formula & space group & expt. & method & result \\
\hline
eskolaite (chromium sesquioxide) & - & bulk modulus 234 GPa & r2SCAN+D4 & bulk modulus 239 GPa \\
Ba4Ge3S9Cl2 & P63 & a = 9.82, c = 12.054 Å (hexagonal) & revPBE & lattice constant a 10.176 Å; lattice constant c 12.404 Å \\